rutile-type VF₂, (001) facet, slab thickness = 8.1 Å | GGA-PBEsol | magnetization M: 1.00 μ_B/atom
rhombohedral Cd1 Se3 Te1 Zn3 (No. 160) | Stillinger-Weber (force field) | vt (polycrystal): 2.361 km/s | θD^el: 267.0 K
HfSnPt2S8 (C2/m) | DFT-LDA (remark: doubtful) | me*: 0.36 m_e
tetragonal Hf1 O8 Si2 Zr1 (No. 119), Bi on the Si site (site 1 of 2), on 1 of 6 sublattice sites | GGA-PBEsol (remark: doubtful) | ΔE_sub: 8.95 eV
trigonal Mo2 S3 Se1 (No. 164), neutral Se-site vacancy, relative to the pure elements, supercell of 36 atoms | PBE+D3(BJ) | E_f: 2.65 eV
CdZn2O3 (P3m1), neutral O vacancy (site 1 of 6), 36-atom cell, from the pure elements | GGA-PBE | E_f: 1.89 eV
tetragonal In5 P4 Sb1 (No. 82) | GGA-PBEsol | a: 9.472 angstrom | length of lattice vector c: 6.001 angstrom
Ir2Co3 (Immm) | r2SCAN meta-GGA | magnetization M: 1.24 μ_B/atom
3R-MoTe₂ (No. 160) | rev-vdW-DF2 | formation energy from the elements: -0.25 eV per atom; vs experiment: MoTe2 (P21/m): formation enthalpy -84 kJ/mol (powder, 298.15 K, quoted from O'Hare and Hope)
YScIn2N4 (Cm) | GGA-PBE (remark: doubtful) | relative permittivity εr (electronic contribution, averaged over directions): 9.935 | long-wavelength index of refraction (isotropic average): 3.152
tetragonal Mo1 O6 W1 (No. 99), H on the O site (next to 1 Mo), on 1 of 24 sublattice sites | GGA-PBE (remark: doubtful) | total spin magnetic moment of the cell: 0.000 μB | maximum local spin moment: 0.000 μB
galena (PbS) (No. 225), (110) facet, slab thickness = 12.5 Å | PW91 | electron affinity (EA): 3.50 eV; vs experiment: PbS (Fm-3m): electron affinity 4.6 eV (300 K)
orthorhombic Pt1 Si1 Zr1 (No. 62), neutral Pt-on-Zr antisite, relative to the pure elements, supercell of 24 atoms | PET-OMat-S+D3(BJ) (machine-learned potential) | E_f: 2.53 eV
rhombohedral Ga1 In1 O4 Zn1 (No. 160) | GGA-PBEsol | a: 3.318 angstrom | length of lattice vector c: 25.80 angstrom | mass density: 6.359 g/cc | mean distance to the closest neighbouring atom: 1.985 angstrom | closest atom–atom distance: 1.915 angstrom; vs experiment: Ga1 In1 O4 Zn1 (R-3m): density 6.1 g/cm³ (single crystal, epitaxial film, X-ray reflectivity)
Cd3TeSSe (Cm) | HSE06@PBE | calculated band-gap energy: 1.23 eV
monoclinic As1 Cl1 Cu1 Ga1 (No. 9) | PBE+D4 (remark: doubtful: the gap is so narrow that the bands may be inverted) | me*: 0.16 m_e
monoclinic C2 Ge1 Si3 (No. 4) | r2SCAN meta-GGA | density of states within about 0.4 eV of the Fermi energy: 0.095 states/eV per atom
beta-Si₃N₄, O on the N site (site 2 of 2), doped with 3.12% oxygen | GGA-PBEsol (remark: doubtful) | total spin magnetic moment of the cell: 0.035 μB | maximum local spin moment: 0.001 μB
monoclinic Sb4 Se3 Te3 (No. 12), (010) facet, slab thickness = 4.1 Å | WC | electron affinity (EA): 3.30 eV
monoclinic Ga2 N5 Sc3 (No. 12), (100) facet, slab thickness = 7.0 Å | DFT-LDA | electron affinity (EA): 4.03 eV
WRh3 (P63/mmc) | BLYP (remark: doubtful: it includes the strain energy of another functional's geometry) | formation energy from the elements: -0.19 eV per atom
I-AuBr (No. 141) | PBE+D3(BJ) | mass density: 8.214 g/cc | mean distance to the closest neighbouring atom: 2.433 angstrom | a: 7.025 angstrom | length of lattice vector c: 9.072 angstrom | mean separation ⟨d⟩ between bromine and its 2 closest neighbors: 2.433 angstrom; vs experiment: a = 6.94, c = 9.252 Å (diffraction); AuBr (tetragonal): density 7.955 g/cm³
monoclinic NaNiO₂, neutral native O interstitial, 36 atoms/cell | GGA-PBE | maximum host-atom displacement: 0.390 angstrom
rhombohedral Bi1 Na1 Te2 (No. 160), (11-20) facet, slab thickness = 10.5 Å | PBE0@PBE | calculated band-gap energy: 2.15 eV
rhombohedral Al2 As1 P1 (No. 160), (11-20) facet, slab thickness = 17.7 Å | PBE+D3 | calculated band-gap energy: 1.00 eV
HfZrCN (R3m), (11-20) surface, 9.8 Å film | GGA-PBE | calculated band-gap energy: 0.00 eV
β-Ga₂Se₃, (010) facet, slab thickness = 5.8 Å | MACE-MPA-0 (machine-learned potential) | E_surf: 0.26 J/m^2
cubic Re2 Ta1 Ti1 (No. 225) | GGA-PBE | a: 6.326 angstrom | mass density: 15.77 g/cc | mean distance to the closest neighbouring atom: 2.739 angstrom | closest atom–atom distance: 2.739 angstrom
WMo2 (Fmmm), (001) surface, 20.0 Å film | GGA-PBE | work function φ: 4.55 eV
strontiofluorite (SrF₂) | WC | formation energy from the elements: -4.10 eV per atom; vs experiment: formation enthalpy -1215 kJ/mol (298 K)
trigonal C6 Si5 Sn1 (No. 156), neutral Sn-on-Si antisite (site 4 of 5), relative to the pure elements, supercell of 48 atoms | GGA-PBE | E_f: 2.63 eV
cubic KZnF₃, Ga on the Zn site, doped with 25% gallium | r2SCAN meta-GGA (remark: doubtful: the moment doesn't fit the electron count, so bands are partly filled on this k-mesh) | total spin magnetic moment of the cell: 0.594 μB | maximum local spin moment: 0.282 μB